Calculated properties

[SG4] ordered ZnSnAs1.5Sb0.5 (space group C2), biaxially strained by -0.8% in the (001) plane: lowest zone-centre optic mode frequency (negative when imaginary) = 47.04 1/cm
[HISS] V2FeW (space group P4/mmm): mean density of states in a window of roughly ±0.4 eV centred on EF = 0.245 states/eV per atom, ω_max(Γ) of the simulation cell = 334.8 1/cm
[HSE06] VPd2Pt (space group P4/mmm), -2.4% biaxial strain parallel to (100), zero out-of-plane strain: lowest zone-centre optic mode frequency (negative when imaginary) = 132.4 1/cm
[PBEsol+U] ordered Mg0.2Zn0.8Se0.2Te0.8 (space group R3m): calculated VBM–CBM gap = 0.96 eV
[PBEsol+DMFT] LaNiZnAl (space group R3m): calculated VBM–CBM gap = 0.00 eV
[PBEsol] Mg5In (space group P-62m): formation energy from the elements = -0.05 eV per atom
[PET-OMat-S (machine-learned potential)] TiTa3Si2 (space group Fmm2): formation energy from the elements = -0.61 eV per atom
[LDA] CsO3Cl (space group R3m): average volume per atom = 16.5 Å³/atom; vs measured: volume 19.67 Å³/atom (298 K, diffraction)
[PBEsol] HfPdAgCd (space group F-43m): average volume per atom = 17.5 Å³/atom
[AM05] Ba2AuCu (space group Fm-3m): VRH Poisson's ratio = 0.297, polycrystalline longitudinal sound velocity = 2.586 km/s, speed of sound (shear waves, polycrystal) = 1.391 km/s, ΘD (elastic) = 149.2 K
[r2SCAN-L] AlB3N3P (space group R3m): average volume per atom = 8.6 Å³/atom
[r2SCAN] LiGaSiSe4 (space group I-4): calculated VBM–CBM gap = 3.12 eV
[LDA] CoPt2Ni (space group P2/m): mean density of states in a window of roughly ±0.2 eV centred on EF = 1.300 states/eV per atom, average Fermi velocity = 2.940 10⁵ m/s, spin polarization around the Fermi energy = -62.60 %, maximum local spin moment = 1.791 μ_B
[optPBE-vdW] Fr2MoAgBr6 (space group Fm-3m): polycrystalline shear modulus in the Voigt-Reuss-Hill approximation = 10.02 GPa, Young's modulus (Voigt–Reuss–Hill average) = 26.59 GPa, c11 = 38.07 GPa, c12 = 19.24 GPa, c44 = 10.45 GPa, maximum local spin moment = 2.464 μ_B
[rVV10] MoPtS2Se2 (space group P-6m2): lowest zone-centre optic mode frequency (negative when imaginary) = 20.67 1/cm
[PBEsol] ReRh2 (space group Cmcm): lowest zone-centre optic mode frequency (negative when imaginary) = 104.3 1/cm